DFT results

hexagonal PtCo4Fe in P6/mmm by mBEEF → net magnetization 1.77 μ_B/atom
rhombohedral OsNa2Cl6 in R-3, (0001) in-plane biaxial strain of -0.5% by HSE06 → net magnetization 0.22 μ_B/atom
rhombohedral GdKTe2 in R-3m by LDA → net magnetization 1.75 μ_B/atom
W2Ir3Co3 in Pm by PBEsol → net magnetization 0.12 μ_B/atom
tetragonal Fe2YGe2 in I4/mmm by HSE06 → net magnetization 1.12 μ_B/atom
monoclinic MnS6F2 in C2/m, opposite spins on successive (010) layers by BEEF-vdW → net magnetization 0.00 μ_B/atom
CoAl2SO8 in Cmmm, -0.8% biaxial strain in the (001) plane by r2SCAN → net magnetization 0.08 μ_B/atom
tetragonal Pd8Cr in I4/mmm, opposite spins on successive (101) layers by r2SCAN → net magnetization 0.00 μ_B/atom
orthorhombic Fe2SrNaF7 in Imma by r2SCAN → net magnetization 0.00 μ_B/atom
monoclinic NiPd2Fe in P2/m by PBEsol → net magnetization 1.08 μ_B/atom
FeCo2B in Pnma by BEEF-vdW → net magnetization 1.21 μ_B/atom
orthorhombic SnFeMn14 in Amm2 by PBEsol (remark: doubtful) → net magnetization 0.11 μ_B/atom
cubic Mn7LaO12 in Im-3, under 6 GPa by HSE06 → net magnetization 1.40 μ_B/atom; vs lab value: Mn7LaO12 (C2/m): net moment = 0.2 μB/atom (a remanent moment, at a low temperature, by magnetisation measurements, on a polycrystal)
orthorhombic MnPt4Fe5 in Pmmm by PBEsol (remark: doubtful) → net magnetization 1.68 μ_B/atom
cubic InPdMn2 in F-43m by MS-PBEl → net magnetization 0.07 μ_B/atom; vs lab value: saturation moment per atom = 0.115 μB (polycrystal, 2 K, SQUID magnetometry)
NiZrGeAs in P4/nmm, at 2 GPa by r2SCAN → net magnetization 0.09 μ_B/atom